Compound  Symmetry  System  Method  Remark  Result  experiment
hexagonal ZrTi$_2$C  P6$_3$/mmc  (11$\bar{2}$0) surface, thickness t = 6.1 Å  PBEsol  -  work function 3.28 eV  -
W$_2$Se$_3$S  -  As-on-S substitution in a sheet, 25% As substitution  HSEsol  doubtful  net spin moment of the cell 1 μB  -
cubic SrMgAlTaO$_6$  F$\bar{4}$3m  -  PBE  -  calculated band gap 1.89 eV  -
alpha-TiO  C2/m  (100) surface, 5.3 Å film  CHGNet 0.3.0 (machine-learned potential)  -  surface energy 0.79 J/m2  -
orthorhombic Ta$_2$AsP  Imm2  -  r2SCAN  -  density of states within about 0.2 eV of the Fermi level 0.127 states/eV per atom  -
rhombohedral Ga$_4$AlP$_2$As$_3$  R3m  -  HSE06  -  calculated band gap 1.85 eV  -
monoclinic Sn$_2$GeSi$_2$CN$_8$  Pm  -  PBE  -  mean electron effective mass 0.32 m_e  -
cubic molybdenum  Im$\bar{3}$m  (110) surface, thickness t = 17.9 Å  spline MEAM (force field)  -  surface energy 2.62 J/m2  Mo (bcc, Im-3m): mean surface energy = 2.2 J/m²
orthorhombic Al$_3$GaSb$_2$As$_2$  Cmm2  -  revPBE  doubtful  mean electron effective mass 0.12 m_e  -
orthorhombic TiTaSi$_4$  Amm2  (010) surface, thickness t = 3.5 Å  PBE  -  work function 4.75 eV  -
monoclinic Mo$_2$S$_3$Se  P2$_1$/m  two-dimensional (2D) nanosheet, 2 layers thick  LDA  -  ionization energy 5.26 eV  -
orthorhombic Ga$_3$As$_2$Sb  Imm2  -  BLYP+D3(BJ)  doubtful: it includes the strain energy of another functional's geometry  formation energy -0.27 eV/atom  -
Cd8SSeTe6  Pmm2  neutral vacant Te site (VTe) (site 1 of 3), 32-atom supercell, elemental reference states  revPBE  doubtful: it includes the strain energy of another functional's geometry  formation energy 2.17 eV  -
Y2Re4SiGeC2  Amm2  -  PBEsol  -  density 11.20 g/cm³; mean distance to the nearest neighbour 2.195 Å; lattice constant a 7.317 Å; lattice constant b 3.935 Å; lattice constant c 10.79 Å; mean distance from Si to its 6 nearest neighbours 2.464 Å  -
orthorhombic InGaAlSb$_3$  Imm2  (100) surface, thickness t = 8.9 Å  PET-OMAD-S (machine-learned potential)  -  surface energy 0.50 J/m2  -
hexagonal tungstia  P6/mmm  (11$\bar{2}$0) surface, thickness t = 5.0 Å  r2SCAN  -  work function 5.90 eV  WO3 (P21/c): work function = 6.8 eV (photoemission spectroscopy)
orthorhombic arsenious sulfide  Pnma  -  PBE+D3(BJ)  doubtful  hole mass (harmonic mean over directions) 0.837 m_e  -
rhombohedral Al$_2$InGaO$_6$  R3  neutral O vacancy (3-fold site), 40-atom supercell, referenced to the pure elements  LAK  doubtful: it includes the strain energy of another functional's geometry  formation energy 6.23 eV  -
tetragonal zirconium(IV) oxide  -  (100) surface, thickness t = 5.4 Å  PET-OMat-S (machine-learned potential)  -  surface energy 1.60 J/m2  ZrO2 (tetragonal, P42/nmc): mean surface energy = 0.9 J/m² (nanostructure, surface enthalpy, nanocrystalline samples, area from XRD crystallite size, oxide melt solution calorimetry)
In2Ga2Se3Te  P3m1  -  PBE+D3(BJ)  -  lattice constant a 3.975 Å; lattice constant c 16.67 Å  -
tetragonal TiRhCoAl  P4mm  -  r2SCAN  -  density of states within about 0.2 eV of the Fermi level 0.585 states/eV per atom; mean Fermi velocity 2.886 10⁵ m/s  -
AlBSb2  P-4m2  Si substituting for B, 1 in 8  SevenNet-0 (machine-learned potential)  -  substitution energy -0.55 eV  -
orthorhombic silver tetrathioarsenate  Pmn2$_1$  -  PBEsol  -  density 5.029 g/cm³; mean distance to the nearest neighbour 2.313 Å; lattice constant a 7.740 Å; lattice constant b 6.871 Å; lattice constant c 6.541 Å; mean distance from As to its 4 nearest neighbours 2.218 Å  a = 7.801, b = 6.973, c = 6.567 Å (diffraction, on the paper's own axes)
trigonal MgZnO$_2$  P3m1  Ni-on-Zn substitution, 1-in-9 replacement  HSE06  -  calculated gap between filled and empty levels 2.152 eV; net spin moment of the cell 2 μB; largest spin moment on one atom 1.716 μB  -
Ta2CSe  P-6m2  -  SevenNet-0 (machine-learned potential)  -  elastic constant C44 56.60 GPa; Poisson's ratio (Hill average) 0.357; longitudinal speed of sound in a polycrystal 5.284 km/s; transverse speed of sound in a polycrystal 2.490 km/s; elastic Debye temperature 339.2 K  -
rhombohedral Li$_2$CuAlAs$_2$  R3m  (11$\bar{2}$0) surface, thickness t = 8.3 Å  PBEsol  -  ionization energy 3.91 eV  -
GaAl3B2As6  Cm  neutral Ga interstitial, 36-atom cell, from the pure elements  SevenNet-0 (machine-learned potential)  -  formation energy 0.96 eV  -
monoclinic CuCrBr$_4$  P2/m  Te-on-Br substitution (next to 1 Cr and 2 Cu), 1-in-16 replacement  r2SCAN  doubtful: it includes the strain energy of another functional's geometry  substitution energy 1.25 eV  -
tetragonal Zr$_2$TaC$_3$  I4/mmm  (001) surface, thickness t = 20.6 Å  PBEsol  -  mean distance to the nearest neighbour 2.227 Å; distance between the film's outermost nuclei 18.19 Å; shortest distance between two atoms 2.177 Å  -
1T-chromium ditelluride  -  two-dimensional (2D) nanosheet, 3 layers thick  r2SCAN+rVV10  -  calculated band gap 0.00 eV  -
tetragonal strontium magnesium tungstate  I4/m  neutral Sr-on-Mg antisite, 40-atom supercell, referenced to the pure elements  PBE  doubtful: it includes the strain energy of another functional's geometry  formation energy 3.68 eV  -
trigonal HfZrNbN$_3$  P3m1  (11$\bar{2}$0) surface, thickness t = 7.9 Å  SevenNet-0 (machine-learned potential)  -  surface energy 1.95 J/m2  -